DFT results

In experiments on CdS (P63mc), the electron mass is 0.2 m_e (at Γ). At the r2SCAN+rVV10 level, zinc-blende CdS in F-43m shows an electron effective mass for density of states calculations of 0.16 m_e, a hole DOS mass of 2.31 m_e, a m*_e along the lightest axis of 0.16 m_e, an electron effective mass in the heaviest direction of 0.16 m_e, a splitting between the spin-up and spin-down conduction band minima of 0.00 eV and a minimum energy spacing between the highest and second-highest valence bands near the band edge of 0.00 eV.

According to r2SCAN+rVV10, a bcc SF6(110) slab in Im-3m, no. 229 has an E_surf of 0.07 J/m².

At the HSE06 level, Li8SiO6 in P6_3cm, no. 185 shows a calculated energy band gap of 6.46 eV.

At the r2SCAN, from the optical spectrum level, PrIr3Al2 in P6/mmm shows a free-carrier plasma energy of 5.09 eV.

At the r2SCAN level, MnVO4 in Imma, no. 74 shows a maximum magnetic moment on an individual atom of 3.14 μ_B, a saturation magnetization of 0.00 T and an energy by which FM order is favored over the best competing order of -62 meV per magnetic atom.

According to r2SCAN+rVV10 for the defects, against the other code's G0W0 band edges, Ag2ZnSnTe4 in I-4 has a Fermi-level limit for hole doping measured upward from the one-shot GW valence band top of 0.31 eV and an n-type doping limit below the G0W0 CBM of -0.08 eV.

At the strained cells' stresses (r2SCAN+rVV10) level, ordered MgTe0.75S0.25 in Pmm2, no. 25 shows a longitudinal elastic constant supplied to AMSET of 62 GPa.

Experimentally, Mg0.2Zn0.8O (alloy, Fm-3m) has a smallest direct gap of 4.73 eV (film, abstract says band gap). At the HSE06 level, ordered Mg0.2Zn0.8O in P3m1, no. 156 shows a calculated minimum direct band gap of 2.71 eV, a D_calc of 5.10 g/cm³ and an E_hull (compound itself excluded from the hull) of 17 meV/atom.

At the r2SCAN level, BaMn2O4 in P21/m shows a magnetic moment per atom of 0.00 Bohr magnetons per atom.

When Tm2O2S (P-3m1) is measured, the volume is 15.90 Å³/atom (diffraction). At the HSE06 level, Tm2O2S in P-3m1, no. 164 shows a mean atomic volume of 15.5 Å³ per atom.

At the rev-vdW-DF2 level, Bi2SnSe4 in R-3m, no. 166 shows a mean atomic volume of 28.6 Å³ per atom.

According to Meep, on r2SCAN+rVV10 with the gap of HSE06, CuIn3Sb2Te2 in P-4m2, no. 115 has a wire-grid polarizer extinction ratio at 365 nm of 25.6 dB and a WGP transmittance at 365 nm of 67 %.

At the r2SCAN with the gap of HSE06, with independent particles level, Zn2Ge3O8 in P4332 shows a film extinction coefficient at 193 nm of 0.24 and a film n at 193 nm of 2.09.

At the r2SCAN level, HfTi2N3 in P-3m1, no. 164 shows a magnetic moment per atom of 0.00 Bohr magnetons per atom.

In the lab, KPO2F2 (Pnma) shows a highest zone-centre phonon of 1340 cm⁻¹ (infrared spectrum). According to r2SCAN, KPO2F2 in Pnma, no. 62 has a min. mode Gruneisen parameter at Γ (wavenumbers over 50 cm⁻¹) of -0.07, a mode Grüneisen parameter of the highest-frequency zone-center phonon of 0.08, a pressure derivative of the highest zone-centre vibrational frequency of 5.69 cm⁻¹ per GPa, a highest Γ-point phonon frequency without LO–TO splitting of 1326 cm⁻¹, a frequency–pressure slope of the highest-lying Raman line of 5.69 cm⁻¹ per GPa and a bulk modulus from hydrostatic compression of 18 GPa.

At the r2SCAN level, CaFe6Ga6 in Immm, no. 71 shows a mean atomic volume of 14.4 Å³ per atom.